First-principles data

r2SCAN+U gives CuMnSbO4F2 [Pna21] an E$_f$ of -1.8 eV per atom.
r2SCAN gives Re$_9$Os$_9$B$_2$ [Pmm2, No. 25] an average volume per atom of 14 Å³/atom.
r2SCAN gives Ga$_4$As$_3$P [P$\bar{4}$3m, No. 215] a D$_{calc}$ of 5.03 g/cm3, a signed distance to the hull of all other phases (positive above) of 5 meV atom⁻¹ and an E$_{coh}$ of 3.39 eV per atom.
r2SCAN predicts that Ba$_2$Sr$_2$MnFeTaWO$_{12}$ [P$\bar{4}$, No. 81] has an average volume per atom of 13 Å³/atom.
HSE06 predicts that Ba$_2$SrCaV$_2$W$_2$O$_{12}$ [R$\bar{3}$, No. 148] has a maximum on-site magnetic moment of 2.06 Bohr magnetons and a J$_s$ of 0.00 T.
PBEsol predicts that scheelite HoVO$_4$ (remark: 4f levels left out) has a calculated minimum direct band gap of 2.70 eV. In the lab, HoVO4 (I41/amd) shows a band gap of 3.79 eV (optical absorption).
r2SCAN predicts that Ni$_{11}$Sb [P$\bar{3}$m1, No. 164] has a D$_{calc}$ of 9.44 g/cm3, a signed distance to the hull of all other phases (positive above) of 55 meV atom⁻¹, an E$_{coh}$ of 4.47 eV per atom and a total DOS at the Fermi energy of 1.21 per eV per atom.
PBEsol+DMFT at 600 K with a fixed double counting, paramagnetic gives ScCo2Ge [Fm-3m] (double counting: fixed, bands: pbesol, kelvin: 600) a DMFT gap in the paramagnetic phase of 0.0 eV, a mass enhancement m*/m from DFT+DMFT of 1.91, a DMFT-calculated electronic heat capacity coefficient per f.u. of 34.8 mJ/(mol K²), a largest PM-state long-lived site magnetic moment along one axis calculated with DMFT of 0.45 Bohr magnetons and a maximum DMFT instantaneous local moment √⟨m_z²⟩ of 1.43 Bohr magnetons.
r2SCAN+rVV10 predicts that Ga3S4 [C2/m] has a D$_{calc}$ of 3.50 g/cm3, a signed distance to the hull of all other phases (positive above) of 18 meV atom⁻¹ and an E$_{coh}$ of 3.84 eV per atom.
r2SCAN+U gives CoRuO2(BO3) [C2221] a net magnetic moment μ of 0.0 Bohr magnetons per atom.
r2SCAN+U predicts that FeSbO$_3$ [Cmc2$_1$, No. 36] has an average volume per atom of 14 Å³/atom.
HSE06 predicts that CaAlF5 [Cmcm] has a calculated VBM–CBM gap of 8.8 eV.
r2SCAN+rVV10 gives BiSbF [C2/m] a D$_{calc}$ of 7.81 g/cm3, a signed distance to the hull of all other phases (positive above) of 41 meV atom⁻¹, an E$_{coh}$ of 3.23 eV per atom and a total DOS at the Fermi energy of 0.09 per eV per atom.
r2SCAN predicts that LaGa3O3 [P-3m1] has a D$_{calc}$ of 5.17 g/cm3, a signed distance to the hull of all other phases (positive above) of 404 meV atom⁻¹, an E$_{coh}$ of 4.71 eV per atom and a total DOS at the Fermi energy of 0.21 per eV per atom.
r2SCAN gives Fe$_2$VO$_5$ [C2/c, No. 15] (transition: Néel) an energy of the disordered local moment (DLM) state above the ordered state of 75 meV per spin, a retention of local moment size upon spin disordering of 100 % and a pressure change on spin disordering of 0.5 GPa.
r2SCAN gives NaBa$_3$Sr$_6$Gd$_3$PtTe$_{12}$ [P1, No. 1] an average volume per atom of 37 Å³/atom.
r2SCAN+rVV10 predicts that the (001) face of Hg$_2$Cd$_3$SeS$_4$ [I$\bar{4}$m2, No. 119] has a surface energy γ of 0.3 J m-2.
r2SCAN predicts that the (11-20) surface of HfNbMn3Al [P63mc] has an E$_{vac}$ − E$_F$ of 4.0 eV.
r2SCAN gives the (0001) face of MnAlO$_2$ [R$\bar{3}$m, No. 166] (remark: may be polar) a surface energy γ of 1.9 J m-2.
r2SCAN predicts that the (001) face of RbTiTe$_2$ [C2/m, No. 12] has a surface energy γ of 0.1 J m-2.
r2SCAN gives Dy$_2$MnSi [Pmma, No. 51] a D$_{calc}$ of 7.45 g/cm3 and a total DOS at the Fermi energy of 0.717 per eV per atom.
r2SCAN gives Pr$_2$Co$_{12}$P$_7$ [P$\bar{6}$, No. 174] (remark: 4f moments left out) a maximum on-site magnetic moment of 1.45 Bohr magnetons, a J$_s$ of 0.42 T, an absolute spin polarisation at the Fermi level of 75 % and an energy advantage of parallel spin alignment over the best alternative arrangement of 22 meV per magnetic atom.
r2SCAN+U gives Ni$_2$Ga$_2$O$_5$ [C2/m, No. 12] a D$_{calc}$ of 6.29 g/cm3 and a signed distance to the hull of all other phases (positive above) of 32 meV atom⁻¹.
r2SCAN predicts that HfCuAg$_2$ [P4mm, No. 99] (remark: the magnetic order is undecided) has a maximum on-site magnetic moment of 0.14 Bohr magnetons, a J$_s$ of 0.01 T and an absolute spin polarisation at the Fermi level of 2 %.
r2SCAN+U predicts that Be2V(PO4)2 [P21/c] has an E$_f$ of -2.7 eV per atom.
r2SCAN gives LiCoN [Pnma, No. 62] a compression modulus of 68 GPa.
r2SCAN gives AuSn$_5$Ge [P3m1, No. 156] a D$_{calc}$ of 6.85 g/cm3, a signed distance to the hull of all other phases (positive above) of 39 meV atom⁻¹, an E$_{coh}$ of 3.37 eV per atom and a total DOS at the Fermi energy of 0.13 per eV per atom.
r2SCAN gives Al$_2$Ge$_3$N$_4$ [P2$_1$, No. 4] a D$_{calc}$ of 4.56 g/cm3, a signed distance to the hull of all other phases (positive above) of 72 meV atom⁻¹ and an E$_{coh}$ of 4.94 eV per atom.
r2SCAN gives Ba$_3$(BO$_3$)$_2$ [R$\bar{3}$c, No. 167] an ε(0) of 11.
r2SCAN predicts that Ba$_2$MoN$_2$ [Ibam, No. 72] (remark: the magnetic order is undecided) has a net magnetic moment μ of 0.1 Bohr magnetons per atom.
r2SCAN+U predicts that PbMn$_2$F$_6$ [Pmn2$_1$, No. 31] has an E$_f$ of -2.8 eV per atom.
HSE06 predicts that Cr3ReO8 [P-3m1] has a calculated VBM–CBM gap of 0.7 eV.